{"formula": "Co2Fe5P", "sg": "Cmcm", "xc": "r²SCAN", "largest atomic moment [μB]": 2.91, "magnetisation [T]": 2.11, "size of the spin polarisation at Fermi level [%]": 42, "lead of parallel spins over the best other order [meV per magnetic atom]": 132}
{"formula": "NiRb2Br6", "sg": "P21/m", "xc": "r²SCAN+rVV10", "largest atomic moment [μB]": 1.53, "magnetisation [T]": 0.00, "lead of parallel spins over the best other order [meV per magnetic atom]": -11}
{"formula": "TcLi2O3", "sg": "C2/m", "xc": "r²SCAN", "largest atomic moment [μB]": 1.20, "magnetisation [T]": 0.00, "lead of parallel spins over the best other order [meV per magnetic atom]": -294}
{"formula": "V5F18", "sg": "P-31m", "xc": "r²SCAN+U", "remark": "the magnetic order is undecided", "largest atomic moment [μB]": 1.54, "magnetisation [T]": 0.22}
{"formula": "Cr2Rb3Cl9", "sg": "R3m", "xc": "r²SCAN+U", "largest atomic moment [μB]": 2.69, "magnetisation [T]": 0.00, "lead of parallel spins over the best other order [meV per magnetic atom]": -2}
{"formula": "CoAgF3", "sg": "R-3", "xc": "r²SCAN+U", "remark": "the magnetic order is undecided", "largest atomic moment [μB]": 2.63, "magnetisation [T]": 0.50, "lead of parallel spins over the best other order [meV per magnetic atom]": 0.0}
{"formula": "Cr2La2N3F3", "sg": "Pmc21", "xc": "r²SCAN+rVV10", "largest atomic moment [μB]": 2.01, "magnetisation [T]": 0.00, "lead of parallel spins over the best other order [meV per magnetic atom]": -135}
{"formula": "CrSb3", "sg": "Im-3", "xc": "r²SCAN", "remark": "the magnetic order is undecided", "largest atomic moment [μB]": 3.00, "magnetisation [T]": 0.32, "size of the spin polarisation at Fermi level [%]": 94, "lead of parallel spins over the best other order [meV per magnetic atom]": 3}
{"formula": "γ-WFe2O6", "xc": "r²SCAN+U", "largest atomic moment [μB]": 3.96, "magnetisation [T]": 0.00, "lead of parallel spins over the best other order [meV per magnetic atom]": -97}
{"formula": "CoGdGe", "sg": "Pnma", "xc": "r²SCAN", "largest atomic moment [μB]": 7.06, "magnetisation [T]": 0.00, "size of the spin polarisation at Fermi level [%]": 0.0}
{"formula": "MnFeGaO4", "sg": "Imma", "xc": "r²SCAN+U", "largest atomic moment [μB]": 4.05, "magnetisation [T]": 0.00, "lead of parallel spins over the best other order [meV per magnetic atom]": -249, "experiment": "MnFeGaO4 (spinel, Fd-3m): saturation moment per atom 0.0786 μB (slowly cooled)"}
{"formula": "CeNiSi2", "sg": "Cmcm", "xc": "r²SCAN", "largest atomic moment [μB]": 0.72, "magnetisation [T]": 0.00, "size of the spin polarisation at Fermi level [%]": 0.0, "lead of parallel spins over the best other order [meV per magnetic atom]": -20}
{"formula": "O3-TiNaO2", "xc": "r²SCAN", "largest atomic moment [μB]": 0.67, "magnetisation [T]": 0.00, "lead of parallel spins over the best other order [meV per magnetic atom]": -2}
{"formula": "UAsTe", "sg": "P4/nmm", "xc": "r²SCAN+rVV10", "remark": "the magnetic order is undecided", "largest atomic moment [μB]": 2.39, "magnetisation [T]": 0.38, "size of the spin polarisation at Fermi level [%]": 81, "lead of parallel spins over the best other order [meV per magnetic atom]": 1, "experiment": "UAsTe (I4/mmm): ordered moment 1.29 μB (for U, neutron diffraction); UAsTe (I4/mmm): saturation moment per atom 0.43 μB (magnetization)"}
{"formula": "Co5Y2B4", "sg": "Fmmm", "xc": "r²SCAN", "largest atomic moment [μB]": 0.55, "magnetisation [T]": 0.05, "size of the spin polarisation at Fermi level [%]": 38, "lead of parallel spins over the best other order [meV per magnetic atom]": 20}
{"formula": "HgK2Cl6", "sg": "Fm-3m", "xc": "GGA-PBE", "largest atomic moment [μB]": 0.07, "magnetisation [T]": 0.02, "size of the spin polarisation at Fermi level [%]": 39, "lead of parallel spins over the best other order [meV per magnetic atom]": 4}
{"formula": "BaMn2P2O8", "sg": "R-3", "xc": "r²SCAN+U", "largest atomic moment [μB]": 4.22, "magnetisation [T]": 0.00, "lead of parallel spins over the best other order [meV per magnetic atom]": -77}
{"formula": "TaOsNa2O6", "sg": "P21/m", "xc": "r²SCAN", "largest atomic moment [μB]": 1.17, "magnetisation [T]": 0.00, "size of the spin polarisation at Fermi level [%]": 0.0, "lead of parallel spins over the best other order [meV per magnetic atom]": -272}
{"formula": "Co3Al2Si", "sg": "P-3m1", "xc": "r²SCAN", "largest atomic moment [μB]": 0.66, "magnetisation [T]": 0.26, "size of the spin polarisation at Fermi level [%]": 55, "lead of parallel spins over the best other order [meV per magnetic atom]": 9}
{"formula": "Zr2U", "sg": "P-6m2", "xc": "r²SCAN", "largest atomic moment [μB]": 2.16, "magnetisation [T]": 0.39, "size of the spin polarisation at Fermi level [%]": 55, "lead of parallel spins over the best other order [meV per magnetic atom]": 10}
{"formula": "CrFe2S4", "sg": "Imma", "xc": "r²SCAN", "largest atomic moment [μB]": 3.31, "magnetisation [T]": 0.24, "size of the spin polarisation at Fermi level [%]": 28, "lead of parallel spins over the best other order [meV per magnetic atom]": -196}
{"formula": "Na2Co5I12", "sg": "P2/m", "xc": "r²SCAN+U", "remark": "the magnetic order is undecided", "largest atomic moment [μB]": 2.65, "magnetisation [T]": 0.05, "lead of parallel spins over the best other order [meV per magnetic atom]": -1}
{"formula": "TiFe11Ni12O32", "sg": "R32", "xc": "r²SCAN+U", "remark": "the magnetic order is undecided", "largest atomic moment [μB]": 3.93, "magnetisation [T]": 0.12, "lead of parallel spins over the best other order [meV per magnetic atom]": -143}
{"formula": "Mn2MgGe2", "sg": "I4/mmm", "xc": "r²SCAN", "largest atomic moment [μB]": 3.54, "magnetisation [T]": 0.00, "size of the spin polarisation at Fermi level [%]": 0.0, "lead of parallel spins over the best other order [meV per magnetic atom]": -147}